B19 WIr by DFT-r2SCAN -> atomic volume 14.9 Å³ per atom; vs lab value: volume 14.78 Å³/atom (diffraction)
HfTiO$_{4}$ (P2$_{1}$/c, no. 14) by DFT-r2SCAN -> formation enthalpy -3.54 eV per atom; vs lab value: HfTiO4 (orthorhombic alpha-PbO2 type, disordered, Pbcn): formation enthalpy -2034 kJ/mol, or -3.513 eV/atom (powder, 298 K, oxide-melt solution calorimetry with tabulated oxide enthalpies)
ThMg$_{2}$ (P6$_{3}$/mmc, no. 194) by DFT-r2SCAN -> atomic volume 26.2 Å³ per atom; vs lab value: ThMg2 (Fd-3m): volume 26.23 Å³/atom (diffraction)
rocksalt CrN by DFT-r2SCAN -> m$_{e}$* 0.22 m0
La2Ni2Cl (C2/m) by DFT-r2SCAN -> total magnetic moment per atom 0.00 μ_B/atom
Hg$_{3}$Nb$_{3}$O$_{9}$Se (I$\bar{4}$2d, no. 122) by DFT-r2SCAN -> atomic volume 14.2 Å³ per atom
ZnGa$_{2}$P$_{4}$ (P2$_{1}$, no. 4) by DFT-r2SCAN -> total magnetic moment per atom 0.00 μ_B/atom
VMoPt (P4/mmm, no. 123) by DFT-r2SCAN -> total magnetic moment per atom 0.51 μ_B/atom